Calculated properties

trigonal LiSbS2 (#164) by rSCAN => average electron effective mass 0.31 mₑ
B2 AlIr by r2SCAN meta-GGA => temperature of fusion (T_fus) 2618 K [observed: melting point 2393 K (phase-diagram study by thermal analysis)]
orthorhombic CoLa2O4 (#64), optimized starting from the Cmca phase by DFT (PBEsol) => calculated density 7.358 g/cm³, mean nearest-neighbor separation 2.130 Å, cell parameter a 5.299 Å, b-axis lattice constant 12.66 Å, unit cell dimension c 5.392 Å, minimum distance from Co to any other atom 1.895 Å [observed: a = 3.896, c = 12.66 Å (distorted K2NiF4 type, pseudo-tetragonal cell, on the paper's own axes)]
monoclinic GaRu2P (#4), -1% uniaxial strain parallel to [001] by DFT (PBEsol) => d_max from Ru to its first coordination shell 2.511 Å, mean strain normal to the load axis 0.362 %